Ba2SrCa3Te6 (C2/m) by r²SCAN+rVV10 → minimum calcium–tellurium bond distance d_min 3.19 Å, minimum strontium–tellurium bond distance d_min 3.37 Å, minimum barium–tellurium bond distance d_min 3.41 Å
Pd2Au3Sn2 (C2/m) by DFT (r2SCAN) → mean atomic volume 18.3 Å³/atom
LaPd6Al (P4/mmm) by DFT (r2SCAN) → B0 139 GPa
PdS2 (Pnnm) by DFT (r2SCAN) → density of states at the Fermi level 0.48 per eV per atom
Rb3LiPu2O9 (P-3m1) by r²SCAN shifted to the HSE06 gap → long-wavelength limit of the optical refractive index n∞ 2.23, clamped-ion dielectric permittivity ε(∞) 4.96, RI at 589 nm 2.41, long-wavelength birefringence 0.020, birefringence at 589 nm 0.034, direct-transition absorption onset at α = 1 × 10⁴ cm⁻¹ 2.74 eV
Cs2CrUO6(IO3)2 (P21/c) by DFT (r2SCAN) → minimum chromium–oxygen bond distance d_min 1.59 Å, minimum iodine–oxygen bond distance d_min 1.79 Å, minimum uranium–oxygen bond distance d_min 1.79 Å, minimum cesium–oxygen bond distance d_min 2.95 Å
AgCuO2 (Pmmm) by DFT (r2SCAN) → Ag local moment -0.03 μB, Cu local moment 0.18 μB
h-BN-type ZnO (P63/mmc) by DFT (r2SCAN) → bulk/shear modulus ratio 3.45, longitudinal wave speed cL 5.99 km/s, transverse elastic wave velocity vt 2.74 km/s, average acoustic velocity 3.09 km/s, Debye temperature TD 409 K, κL,min 1.3 W/(m·K); vs measured: ZnO (P63mc): longitudinal speed of sound = 6.4 km/s (300 K), transverse speed of sound = 2.945 km/s (300 K), Debye temperature = 414 K (calorimetric, T→0 limit from published cryogenic heat capacities)